{"compound": "tetragonal hafnium oxide", "space_group": "P4_2/nmc", "system": "Cu_Hf, site fraction 1/8", "method": "GGA-PBE", "lattice parameter along the a axis [Å]": 3.614, "unit-cell edge length c [Å]": 5.110, "mean distance between the dopant and its 4 nearest neighbours [Å]": 1.959, "change in average atomic volume [%]": -1.872}
{"compound": "tetragonal CdNa2SnTe4", "space_group": "I-42m", "method": "GGA-PBEsol", "lattice parameter along the a axis [Å]": 8.199, "unit-cell edge length c [Å]": 7.084, "density [g/cm3]": 5.493, "mean distance to the closest neighbouring atom [Å]": 2.953, "shortest interatomic distance [Å]": 2.778}
{"compound": "tetragonal Co6NbTi", "space_group": "P4/mmm", "method": "GGA-PBE", "lattice parameter along the a axis [Å]": 3.624, "unit-cell edge length c [Å]": 7.224, "density [g/cm3]": 8.650, "mean distance to the closest neighbouring atom [Å]": 2.543, "average nearest-neighbor distance around Nb (CN = 12) [Å]": 2.575}
{"compound": "ThCr2Si2-type As2BaPd2", "space_group": "I4/mmm", "lab value": "a = 4.489, c = 10.322 Å (ThCr2Si2-type tetragonal, single crystal, 300 K, powder X-ray diffraction)", "method": "GGA-PBE", "lattice parameter along the a axis [Å]": 4.523, "unit-cell edge length c [Å]": 10.64}
{"compound": "orthorhombic Br2CuLi", "space_group": "Pmn2_1", "system": "Cd_Cu, x_Cd = 12.5%", "method": "GGA-PBEsol", "lattice parameter along the a axis [Å]": 4.078, "lattice parameter b [Å]": 6.969, "unit-cell edge length c [Å]": 6.697, "mean distance between the dopant and its 4 nearest neighbours [Å]": 2.858, "change in average atomic volume [%]": 4.003}
{"compound": "triclinic In4O3Te3", "space_group": "P1", "method": "r²SCAN", "lattice parameter along the a axis [Å]": 4.181, "lattice parameter b [Å]": 7.261, "unit-cell edge length c [Å]": 8.031}
{"compound": "trigonal magnesium silicon nitride", "space_group": "P3m1", "system": "Al_Si, site fraction 1/9", "method": "GGA-PBEsol", "lattice parameter along the a axis [Å]": 3.086, "unit-cell edge length c [Å]": 5.296, "average distance from the dopant site to its nearest neighbor [Å]": 1.786, "change in average atomic volume [%]": 0.459}
{"compound": "trigonal Ge2S5Sc2", "space_group": "P-3m1", "system": "Zr_Sc, site fraction 1/8", "method": "rev-vdW-DF2", "lattice parameter along the a axis [Å]": 3.762, "unit-cell edge length c [Å]": 15.18, "mean distance between the dopant and its 6 nearest neighbours [Å]": 2.617, "change in average atomic volume [%]": 0.013}
{"compound": "YPtGa3", "space_group": "I-4m2", "method": "r²SCAN", "lattice parameter along the a axis [Å]": 4.092, "unit-cell edge length c [Å]": 10.81}
{"compound": "trigonal Cu3In2Li", "space_group": "P-3m1", "method": "GGA-PBE", "lattice parameter along the a axis [Å]": 4.247, "unit-cell edge length c [Å]": 14.47}
{"compound": "rhombohedral CHf2N", "space_group": "R-3m", "method": "GGA-PBEsol", "lattice parameter along the a axis [Å]": 3.219, "unit-cell edge length c [Å]": 15.77}
{"compound": "tetragonal Al4CuPt", "space_group": "P4/mmm", "method": "GGA-PBEsol", "lattice parameter along the a axis [Å]": 4.115, "unit-cell edge length c [Å]": 5.825, "density [g/cm3]": 6.173, "mean distance to the closest neighbouring atom [Å]": 2.508, "shortest interatomic distance [Å]": 2.501}
{"compound": "rhombohedral sodium yttrium sulfide", "space_group": "R-3m", "system": "Cd_Na, site fraction 1/7", "method": "r²SCAN", "lattice parameter along the a axis [Å]": 3.954, "unit-cell edge length c [Å]": 19.84, "mean distance between the dopant and its 6 nearest neighbours [Å]": 2.838, "change in average atomic volume [%]": -0.787}
{"compound": "monoclinic ordered Sn0.1Si0.4Ge0.5", "space_group": "Cm", "system": "Al_Si (site 4 of 4), site fraction 1/12", "method": "GGA-PBEsol", "lattice parameter along the a axis [Å]": 6.930, "lattice parameter b [Å]": 4.001, "unit-cell edge length c [Å]": 16.66, "mean distance between the dopant and its 4 nearest neighbours [Å]": 2.473, "change in average atomic volume [%]": 0.593}
{"compound": "monoclinic C5Hf2Nb4", "space_group": "C2", "system": "Ta_Nb (site 1 of 2), site fraction 1/12", "method": "GGA-PBE", "lattice parameter along the a axis [Å]": 5.577, "lattice parameter b [Å]": 9.564, "unit-cell edge length c [Å]": 5.568, "mean distance between the dopant and its 5 nearest neighbours [Å]": 2.219, "change in average atomic volume [%]": -0.036}
{"compound": "monoclinic Ge3Si2Sn", "space_group": "C2", "method": "GGA-PBE", "lattice parameter along the a axis [Å]": 5.791, "lattice parameter b [Å]": 17.50, "unit-cell edge length c [Å]": 4.088, "density [g/cm3]": 4.446, "mean distance to the closest neighbouring atom [Å]": 2.480, "average nearest-neighbor distance around Sn (CN = 4) [Å]": 2.608}
{"compound": "monoclinic C3N3Nb2Ti4", "space_group": "Pm", "method": "GGA-PBEsol", "lattice parameter along the a axis [Å]": 5.281, "lattice parameter b [Å]": 3.041, "unit-cell edge length c [Å]": 7.477, "density [g/cm3]": 6.296, "mean distance to the closest neighbouring atom [Å]": 2.134, "conventional-cell β [°]": 90.08}
{"compound": "MoSi2-type CuHf2", "lab value": "a = 3.17, c = 11.133 Å (MoSi2 type)", "method": "LDA", "lattice parameter along the a axis [Å]": 3.111, "unit-cell edge length c [Å]": 10.86, "density [g/cm3]": 13.29, "mean distance to the closest neighbouring atom [Å]": 2.772, "shortest interatomic distance [Å]": 2.772}
{"compound": "monoclinic ordered Sn0.25Ge0.75Te", "space_group": "Cm", "method": "GGA-PBEsol", "lattice parameter along the a axis [Å]": 12.05, "lattice parameter b [Å]": 8.465, "unit-cell edge length c [Å]": 4.279}
{"compound": "Cu2InGaSe4", "space_group": "I-4", "system": "Cd substituting for Ga, 1 in 4", "method": "GGA-PBEsol", "lattice parameter along the a axis [Å]": 5.660, "unit-cell edge length c [Å]": 11.46, "mean distance between the dopant and its 4 nearest neighbours [Å]": 2.603, "change in average atomic volume [%]": 1.103}
{"compound": "SnGeO4", "space_group": "Cmmm", "system": "N substituting for O (next to 1 Ge and 2 Sn), 1 in 16", "method": "GGA-PBEsol", "lattice parameter along the a axis [Å]": 6.470, "lattice parameter b [Å]": 6.584, "unit-cell edge length c [Å]": 3.069, "mean distance between the dopant and its 3 nearest neighbours [Å]": 2.010, "change in average atomic volume [%]": 0.940}
{"compound": "tetragonal PbTiO3", "space_group": "P4mm", "system": "Ga substituting for Pb, 25% Ga", "method": "GGA-PBEsol", "lattice parameter along the a axis [Å]": 3.818, "unit-cell edge length c [Å]": 4.427, "mean distance between the dopant and its 8 nearest neighbours [Å]": 2.552, "change in average atomic volume [%]": 2.594}
{"compound": "monoclinic NbS2Se2Sn", "space_group": "P2/m", "system": "P_S, site fraction 1/8", "method": "PBE+D3(BJ)", "lattice parameter along the a axis [Å]": 5.792, "lattice parameter b [Å]": 3.571, "unit-cell edge length c [Å]": 6.545, "mean distance between the dopant and its 3 nearest neighbours [Å]": 2.579, "change in average atomic volume [%]": -0.039}
{"compound": "orthorhombic GeS", "space_group": "Pnma", "lab value": "a = 10.494, b = 3.642, c = 4.305 Å (orthorhombic layered, single crystal, 300 K, single-crystal XRD, on the paper's own axes)", "method": "rev-vdW-DF2", "lattice parameter along the a axis [Å]": 10.60, "lattice parameter b [Å]": 3.678, "unit-cell edge length c [Å]": 4.303}